AM05 predicts that a (11$\bar{2}$0)-oriented In$_2$Ga$_2$STe$_3$ surface in R3m (10.4 Å thick layer) has a work function Φ of 4.30 eV. HSE03 predicts that the (110) surface of Mn2GaGe in I4mm (7.7 Å film) has a work function Φ of 4.27 eV. GGA-PBEsol predicts that a (11$\bar{2}$0)-oriented TaWC$_2$ surface in P$\bar{6}$m2 (4.4 Å thick layer) has a work function Φ of 4.37 eV. r2SCAN+D3(BJ) predicts that germanium substituting for gallium in a sheet of GaBNP (1 out of 8) has a work function Φ of 3.43 eV. TASK predicts that a (100)-oriented CrRh$_3$ surface in I4/mmm (5.6 Å thick layer) (remark: doubtful) has a work function Φ of 4.29 eV. GGA-PBEsol gives a (100)-oriented Mn$_2$Sn$_3$O$_8$ surface in C2/m (10.0 Å thick layer) a work function Φ of 4.39 eV. r²SCAN predicts that a (001)-oriented TaNb$_2$O$_6$ surface in P4$_2$/mnm (13.1 Å thick layer) has a work function Φ of 3.15 eV. HSE gives a (10$\bar{1}$0)-oriented RuRh$_2$Ga$_3$ surface in P$\bar{3}$m1 (3.7 Å thick layer) a work function Φ of 4.73 eV. GGA-PBEsol predicts that a (10$\bar{1}$0)-oriented Sc$_6$PtSe$_2$ surface in P$\bar{6}$2m (6.5 Å thick layer) has a work function Φ of 3.23 eV. GGA-PBEsol predicts that a (101)-oriented W$_4$Rh$_5$Zn surface in P4/mmm (8.2 Å thick layer) has a work function Φ of 4.39 eV. vdW-DF-C09 gives a slab cut parallel to the (11$\bar{2}$0) plane of KZrTe$_2$ (around 8 Å in thickness, indices relative to the ordered structure's axes, outermost K exchanged for Cs) a work function Φ of 2.77 eV. N12 predicts that a (10$\bar{1}$0)-oriented CsSnBi surface in P6$_3$mc (7.9 Å thick layer) has a work function Φ of 2.78 eV. HSE gives a (100)-oriented Ba$_2$Mn$_3$As$_2$O$_2$ surface in I4/mmm (7.8 Å thick layer) (remark: not the ground state; doubtful) a work function Φ of 3.06 eV. r2SCAN+SOC gives the (001) surface of Ca3Pd4Bi2 in C2/m (8.9 Å film) a work function Φ of 2.66 eV. HSE predicts that a slab cut parallel to the (110) plane of HfAgCuIn (thickness of about 14 Å, with substitution of the outermost Ag by Li) has a work function Φ of 3.84 eV. r²SCAN predicts that a (110) film of Sc2PtSn (about 9 Å thick (on the ordered crystal's own axes), with Zr for the outermost Sc) has a work function Φ of 3.89 eV. HSE gives the (001) surface of Ag4SnSe5 in I4/m (10.9 Å film) a work function Φ of 5.12 eV. GGA-PBEsol gives a (101)-oriented V$_3$Cr$_2$Ru surface in P4/mmm (5.5 Å thick layer) a work function Φ of 4.07 eV. r²SCAN predicts that a (100)-oriented YTiIr$_2$Al surface in I$\bar{4}$m2 (6.0 Å thick layer) has a work function Φ of 3.83 eV. r2SCAN+rVV10 predicts that a (100)-oriented Y$_4$InSe$_3$ surface in I4/mmm (5.8 Å thick layer) has a work function Φ of 3.40 eV. GGA-PBEsol predicts that the (001) surface of BaPdSi in P213 (6.6 Å film) has a work function Φ of 3.16 eV. HSE predicts that a (010)-oriented Y$_6$Rh$_5$Pd surface in Cmmm (21.5 Å thick layer) has a work function Φ of 3.49 eV. HSE predicts that a (10$\bar{1}$0)-oriented CoAl$_5$ surface in P$\bar{3}$m1 (7.3 Å thick layer) has a work function Φ of 4.20 eV. r2SCAN+SOC predicts that a (110)-oriented Au$_3$Cu$_2$Ge surface in P4/mmm (8.8 Å thick layer) has a work function Φ of 4.95 eV. r²SCAN gives a (11$\bar{2}$0)-oriented Mg$_4$IrRhGe$_2$ surface in P$\bar{6}$m2 (6.4 Å thick layer) a work function Φ of 4.10 eV. HSE predicts that a (101)-oriented RhIn$_2$ surface in I4/mcm (8.6 Å thick layer) has a work function Φ of 4.38 eV. r2SCAN+D3(BJ) gives a (10$\bar{1}$0)-oriented Ti$_6$ZnAs$_2$ surface in P$\bar{6}$2m (17.8 Å thick layer) a work function Φ of 3.86 eV. r2SCAN+rVV10 predicts that a (010)-oriented SrPdNiAl$_5$ surface in Imm2 (10.8 Å thick layer) has a work function Φ of 3.99 eV. In the lab, TaSe2 (P63/mmc) shows a work function of 5.5 eV (film, 4 layers, in-situ ultraviolet photoemission). rev-vdW-DF2 gives a sheet of TaSe2 in P-6m2 (1 layer) a work function Φ of 5.62 eV. HSE predicts that the (110) surface of Sc3Ir2Ga4 in C2/m (7.8 Å film) has a work function Φ of 4.25 eV. HSE predicts that a (010)-oriented VPd$_{11}$ surface in Cmmm (5.8 Å thick layer) has a work function Φ of 5.00 eV. N12 gives the (100) surface of Zn4Ga5Al2 in C2/m (10.4 Å film) a work function Φ of 3.74 eV.